Computed values

Formula, Space group, Case, Theory, Remark, Result, measured
CsLiBr₂, P4/nmm, -, PET-OMat-S (machine-learned potential), -, shear modulus (Hill average) 5.20 GPa; Young's modulus (Hill average) 13.87 GPa; elastic constant C11 21.57 GPa; elastic constant C12 19.86 GPa; elastic constant C13 4.39 GPa; elastic constant C33 25.75 GPa, -
ScInGa₂O₆, P3m1, "neutral point defect V_O (next to 4 Ga), 30-atom simulation cell, with respect to the elemental phases", rSCAN, doubtful: it includes the strain energy of another functional's geometry, formation energy 5.20 eV, -
ZnSnAs₂, R3m, "point defect Se_As (next to 1 Sn and 3 Zn), 25% Se-doped", GGA-PBE, -, lattice constant a 4.190 Å; lattice constant c 21.57 Å; mean distance from the doped site to its 4 nearest neighbours 2.659 Å; change in volume per atom 3.886 %, -
PtZnO2, P4/nmm, -, HSE06@PBE, -, calculated smallest direct gap 2.146 eV, -
GaAlNP, R3m, "neutral P-on-Al antisite, 28-atom cell, from the pure elements", PET-OMat-S (machine-learned potential), -, formation energy 1.33 eV, -
ScInGeSiO₇, P1, -, GGA-PBE, doubtful, hole mass (harmonic mean over directions) 2.286 m_e, -
MgCd2Hg3O6, Cm, -, GGA-PBEsol, -, mean distance from Hg to its 4 nearest neighbours 2.259 Å, -
chalcopyrite MgSiAs₂, -, -, GGA-PBEsol, -, lattice constant a 5.936 Å; lattice constant c 10.62 Å; density 3.591 g/cm³; mean distance to the nearest neighbour 2.425 Å; mean distance from Si to its 4 nearest neighbours 2.361 Å, "a = 5.908, c = 10.6 Å"
CrB-type YGe, Cmcm, "(010) surface, 16.1 Å film", PW91, doubtful: it includes the strain energy of another functional's geometry, surface energy 0.95 J/m2, -
BaAgBi, P6₃/mmc, -, r²SCAN+D4, -, calculated gap between filled and empty levels 0.000 eV, -
wurtzite AlN, P63mc, "(10-10) surface, 8.0 Å film", HSE06@PBE, -, electron affinity 2.65 eV, "AlN (wurtzite, P63mc): electron affinity 1.9 eV (298 K)"
Cu2GaAlO4, P-3m1, "neutral Cu-on-Ga antisite, under -1.2% of biaxial strain in the (0001) plane, 32-atom cell, from the pure elements", GGA-PBEsol, -, formation energy 3.42 eV, -